Calculated properties

PBEsol+DMFT run on tetragonal CsCo2Se2 (I4/mmm, #139) finished: highest long-lived on-site d-electron moment in the paramagnetic (PM) phase = 1.717 μ_B, largest unscreened (instantaneous) d-shell local moment = 1.964 μ_B
r²SCAN run on Ti2Ge (P-62m) finished: D(E) averaged from about 0.4 eV below to about 0.4 eV above E_F = 0.627 states/eV per atom
r²SCAN run on hexagonal NbNi2 (10-10) (P6_3/mmc, #194), 8.2 Å thick finished: D(E) averaged from about 0.2 eV below to about 0.2 eV above E_F = 1.285 states/eV per atom
GGA-PBEsol run on Zr2NbIn (P4/mmm), (110) surface, 5.0 Å film finished: work function φ = 4.16 eV
GGA-PBEsol run on cubic V4Co3Os (Im-3m, #229) finished: calculated bandgap = 0.00 eV
HISS run on rhombohedral TiAl (10-11) (R-3m, #166), 10.0 Å thick finished: calculated bandgap = 0.00 eV [lab value: bulk TiAl (P4/mmm): band gap = 0 eV (metallic, no gap)]
HSE run on PtCu3 (Pm-3m), V substituting for Pt, 1 in 8 (remark: doubtful) finished: net μ_spin per cell = 3.424 μ_B
r²SCAN run on tetragonal La2AlGe2 (P4/mbm, #127), neutral vacancy on the germanium sublattice, 30-atom supercell finished: mean outward relaxation of the nearest neighbours around the defect = -0.009 Å, largest host-atom relaxation distance = 0.146 Å
r²SCAN run on 4H-Ge (P6_3/mmc, #194), cadmium on a lattice site (site 2 of 2), 1-in-72 replacement (remark: doubtful) finished: substitution energy E_sub = 1.29 eV
HSE run on tetragonal Cs2AuMnBr6 (I4/mmm, #139) finished: calculated maximum gap around the Fermi energy = 1.195 eV, calculated E_gap (HOMO-LUMO) = 0.735 eV, largest local spin magnetic moment μ_spin = 4.122 μ_B
MVS run on YAuSi (P63mc), (11-20) surface, 8.5 Å film (remark: doubtful) finished: D(E) averaged from about 0.2 eV below to about 0.2 eV above E_F = 0.268 states/eV per atom
DFT-LDA run on tetragonal Ba2SnBi2 (100) (P4/mbm, #127), 12.6 Å thick (remark: doubtful: it includes the strain energy of another functional's geometry) finished: γ_surf = 0.56 J m-2
PBEsol+DMFT run on rhombohedral ordered Hf0.25Zr0.25Ti0.5N (11-20) (R-3m, #166), 6.2 Å thick finished: highest long-lived on-site d-electron moment in the paramagnetic (PM) phase = 0.152 μ_B, largest unscreened (instantaneous) d-shell local moment = 1.457 μ_B, quasiparticle mass enhancement = 1.113
r²SCAN run on monoclinic Zn6S5Se (C2, #5), neutral selenium on the sulfur site (site 3 of 3), 36-atom cell, chemical potentials of the pure elements finished: defect formation enthalpy ΔH_f = 0.34 eV
DFT-LDA run on rhombohedral V4Cr (10-11) (R-3m, #166), 3.4 Å thick finished: D(E) averaged from about 0.2 eV below to about 0.2 eV above E_F = 1.368 states/eV per atom
r2SCAN+rVV10 run on orthorhombic ordered AlP0.75As0.25 (Pmm2, #25) finished: calculated maximum gap around the Fermi energy = 1.633 eV, calculated E_gap (HOMO-LUMO) = 1.633 eV
HSE run on tetragonal Hf5Si4 (P4_12_12, #92) finished: heat of formation = -0.86 eV atom⁻¹
HSE run on orthorhombic Pt2Co5Cu (Cmmm, #65) (remark: doubtful: it relaxed to a cell whose proportions differ from the given one's by over 8%) finished: heat of formation = -0.32 eV atom⁻¹
r²SCAN run on hexagonal YZnSn (P6_3/mmc, #194), lead substitutional on tin, 1-in-12 replacement finished: D(E) averaged from about 0.4 eV below to about 0.4 eV above E_F = 0.173 states/eV per atom
r²SCAN run on arsenopyrite-type FeAsTe (010), 9.1 Å thick finished: average nearest-neighbor distance = 2.359 Å, film thickness measured between the outermost atomic centers = 7.908 Å, closest atom–atom distance = 2.246 Å
DFT-LDA run on TaNbSi2P2 (P4mm), neutral Ta vacancy, 24-atom cell finished: D(E) averaged from about 0.4 eV below to about 0.4 eV above E_F = 0.259 states/eV per atom
optB88-vdW run on Sc3RuGa3Ge2 (P31m), Ti substituting for Sc, 1 in 9 (remark: doubtful: it includes the strain energy of another functional's geometry) finished: substitution energy E_sub = 0.96 eV
HSE run on In3AlP2As2 (C2), neutral Al vacancy, 32-atom cell finished: calculated maximum gap around the Fermi energy = 1.079 eV, calculated E_gap (HOMO-LUMO) = 0.000 eV
HSE run on orthorhombic ordered Hf0.2Zr0.4Ti0.4N (Immm, #71), neutral vacancy on the zirconium sublattice, 50-atom supercell finished: D(E) averaged from about 0.4 eV below to about 0.4 eV above E_F = 0.287 states/eV per atom